DFT results

[DFT-LDA] triclinic Fe2As2N3Br3 (P1), on the lattice of Fe2P2N3Br3 (remark: doubtful): electron effective mass m* = 3.42 m0
[PET-OMat-S (machine-learned potential)] tetragonal Au5Zn3 (P4/mmm), at 5 GPa: average volume per atom = 16.0 Å³ per atom
[GGA-PBEsol] monoclinic Hf3V4N7 (C2/m): Debye temperature from elastic wave velocities = 599.4 K
[r²SCAN] monoclinic Ba4PtNi (C2/m), on the lattice of Ba4PtPd: electronic DOS in a window of about ±0.2 eV centered on the Fermi energy = 0.519 states/eV per atom
[GGA-PBEsol] Ir2Ga5 (C2/c): electronic DOS in a window of about ±0.4 eV centered on the Fermi energy = 0.196 states/eV per atom
[vdW-DF2] orthorhombic HfZr2Ni4Ge4 (Immm), -1% uniaxial strain along [100]: electronic DOS in a window of about ±0.4 eV centered on the Fermi energy = 0.446 states/eV per atom
[r²SCAN+D3(BJ)] C18H16Se2 (P21/c): calculated smallest valence-to-conduction band gap at the same k-point = 2.723 eV
[LDA+SOC] tetragonal Co5Al4Ge (P4/mmm): total magnetic moment per atom = 0.10 μB per atom
[vdW-DF-cx] tetragonal Sc5Co4Sb (P4/mmm): electronic DOS in a window of about ±0.2 eV centered on the Fermi energy = 0.510 states/eV per atom, DOS spin polarization near EF = 3.38 %, highest spin moment of any atom = 0.330 Bohr magnetons
[PBEsol+DMFT] tetragonal NbMoW2Ru4Co8 (I4mm), at 7.5 GPa: maximum dynamically screened moment of a d shell in the paramagnetic state = 0.191 Bohr magnetons, largest instantaneous d-shell magnetic moment = 1.760 Bohr magnetons, mass enhancement m*/m = 1.358
[MS2] BaPdGa6 (P4/mmm), +2% biaxial strain in the (001) plane: electronic DOS in a window of about ±0.2 eV centered on the Fermi energy = 0.375 states/eV per atom
[r²SCAN] rhombohedral Ba6Mn2N6O (R-3): total magnetic moment per atom = 0.13 μB per atom
[DFT-LDA] triclinic C8H9IN2O3 (P-1): directionally averaged hole effective mass (harmonic mean) = 3.958 m0
[GGA-PBEsol] rhombohedral ordered Cd0.75Zn0.25S (R-3m): threshold energy for strong absorption (10 per micrometer) = 2.479 eV, R at 589 nm = 32.83 %, n(589 nm) = 3.677, extinction coefficient k at 589 nm = 0.148, n(193 nm) = 1.462, extinction coefficient k at 193 nm = 2.053
[r²SCAN] C15 HfCo2 (Fd-3m): average volume per atom = 13.6 Å³ per atom; vs expt.: volume 13.68 Å³/atom (diffraction)
[BLYP] tetragonal Ti2Ru2CoCuAl2 (P-4m2), P-4m2 order with 100% unlike pairs: calculated bandgap energy = 0.00 eV
[r²SCAN+D3(BJ)] rhombohedral P4S3 (R-3m): enthalpy of formation = 0.04 eV atom⁻¹; vs expt.: P4S3 (Pnma): formation enthalpy -37 kcal/mol, or -0.229 eV/atom (298 K)
[r²SCAN] orthorhombic Cu3Co5 (Pmm2): total magnetic moment per atom = 1.14 μB per atom
[r²SCAN] hexagonal NbNi2 (P63/mmc): enthalpy of formation = -0.18 eV atom⁻¹
[EAM (force field)] MoPt3Cu2 (P4/mmm): average volume per atom = 13.8 Å³ per atom
[HSE03] cubic Pd3In (Pm-3m), +0.8% uniaxial strain along [111]: electronic DOS in a window of about ±0.2 eV centered on the Fermi energy = 0.512 states/eV per atom, mean Fermi velocity ⟨vF⟩ = 5.390 10⁵ m/s
[PET-OMat-S (machine-learned potential)] monoclinic Nb3SnO8 (P2) (remark: without LO-TO splitting): highest-frequency Γ mode without LO–TO splitting = 702 cm-1
[HSE] tetragonal AgInSe2, +1% biaxial strain in the (110) plane: average volume per atom = 28.6 Å³ per atom; vs expt.: unstrained AgInSe2 (I-42d): volume 27.27 Å³/atom (diffraction)
[HSE06+D3(BJ)] triclinic C6H6N4O2 (P-1), +2% biaxial strain in the (100) plane, other dimensions held (remark: doubtful): directionally averaged hole effective mass (harmonic mean) = 5.485 m0
[HSE] Au4Cu3In (I4/mmm): calculated bandgap energy = 0.00 eV
[r²SCAN] SrLa2Nb2O9 (I4/mmm): average volume per atom = 14.0 Å³ per atom
[r²SCAN+rVV10] monoclinic MoPt2Se5Te (Cm), +1.5% uniaxial strain along [010]: a-axis lattice constant = 6.137 Å, unit cell dimension b = 11.30 Å, lattice parameter c = 6.385 Å, D_calc = 7.976 g cm⁻³, average distance from each atom to its closest neighbor = 2.483 Å, shortest Mo–neighbor distance in the first coordination shell = 2.384 Å
[r²SCAN+D3(BJ)] trigonal CaYCu2Sn2 (P-3m1): enthalpy of formation = -0.57 eV atom⁻¹
[DFT-LDA] trigonal PbCdSe2 (P3m1): directionally averaged hole effective mass (harmonic mean) = 0.930 m0
[PET-OMat-S (machine-learned potential)] Co6In2SnSb (P-6m2) (remark: without LO-TO splitting): highest-frequency Γ mode without LO–TO splitting = 274 cm-1
[r²SCAN] rhombohedral MnIn2AlO6 (R3): total magnetic moment per atom = 0.40 μB per atom
[r²SCAN] rhombohedral BaTiP2 (R-3m): average volume per atom = 22.8 Å³ per atom